DFT results

rhombohedral Pd in R-3m by GFN1-xTB (tight binding) => volume per atom 15.9 Å^3/atom; vs lab value: Pd (Fm-3m): volume 14.75 Å³/atom (diffraction)
trigonal Zr<sub>2</sub>HfSe<sub>3</sub>Te<sub>3</sub> in P3m1, at 1.5 GPa by r²SCAN+D3(BJ) => volume per atom 26.7 Å^3/atom
tetragonal ordered SrTe<sub>0.25</sub>Se<sub>0.75</sub> in P4/mmm by r²SCAN+D3(BJ) => volume per atom 32.1 Å^3/atom
Na2YScSe2S2 in P2/m by r2SCAN => volume per atom 22.9 Å^3/atom
PdCu2 in C2/m, +2.4% uniaxial strain along [100] by MACE-MPA-0 (machine-learned potential) => volume per atom 13.3 Å^3/atom
tetragonal LuYO<sub>2</sub>H<sub>2</sub> in P-4m2 by LDA => volume per atom 11.3 Å^3/atom
hexagonal MoVSe<sub>4</sub> in P-6m2 by BEEF-vdW => volume per atom 22.4 Å^3/atom
rhombohedral ordered Mg<sub>0.2</sub>Cd<sub>0.8</sub>S<sub>0.4</sub>Se<sub>0.6</sub> in R3m, -3% uniaxial strain along [0001] by r2SCAN => volume per atom 26.6 Å^3/atom
trigonal SrClI in P3m1 by r²SCAN+rVV10 => volume per atom 37.2 Å^3/atom
rhombohedral Al<sub>4</sub>C<sub>3</sub>, -1% biaxial strain in the (10-10) plane by r2SCAN => volume per atom 11.3 Å^3/atom; vs lab value: unstrained Al4C3 (R-3m): volume 11.42 Å³/atom (diffraction)
RuPdSi2 in Fm-3m by SCAN+rVV10 => volume per atom 12.9 Å^3/atom
hexagonal Ru<sub>6</sub>TaW in P-6m2 by HSE06 => volume per atom 14.1 Å^3/atom
orthorhombic ordered SrSe<sub>0.25</sub>S<sub>0.75</sub> in Cmmm by PET-OMat-S (machine-learned potential) => volume per atom 28.7 Å^3/atom
cubic FeYSr<sub>2</sub>O<sub>6</sub> in Fm-3m by MACE-MPA-0 (machine-learned potential) (remark: not the ground state) => volume per atom 13.6 Å^3/atom
rhombohedral HgZn<sub>6</sub>S<sub>6</sub>Se in R3m by HSE06 => volume per atom 21.2 Å^3/atom
orthorhombic ordered CdS<sub>0.5</sub>Te<sub>0.5</sub> in Pmn2<sub>1</sub>, at 1.5 GPa by Stillinger-Weber (force field) => volume per atom 28.3 Å^3/atom
AuAgCl6 in R-3, -0.5% biaxial strain in the (0001) plane by CHGNet 0.3.0 (machine-learned potential) => volume per atom 24.4 Å^3/atom
monoclinic Ni<sub>2</sub>PtCoAl<sub>8</sub> in C2/m by r²SCAN-L => volume per atom 13.5 Å^3/atom
tetragonal HfY<sub>2</sub>O<sub>3</sub> in I4/mmm by PBEsol => volume per atom 12.9 Å^3/atom
tetragonal TiSi<sub>2</sub>C<sub>3</sub> in I-4m2, +1.5% uniaxial strain along [001] by MACE-MPA-0+D3(BJ) (machine-learned potential) => volume per atom 11.2 Å^3/atom
tetragonal Ag<sub>2</sub>ScSr in P4/mmm by PBEsol => volume per atom 23.3 Å^3/atom
rhombohedral InZnPTe in R3m by PBEsol => volume per atom 26.6 Å^3/atom
Ta2Ru in P-3m1 by LDA => volume per atom 15.7 Å^3/atom
zinc-blende BeSe in F-43m, +0.5% biaxial strain in the (001) plane by r²SCAN+rVV10 => volume per atom 17.2 Å^3/atom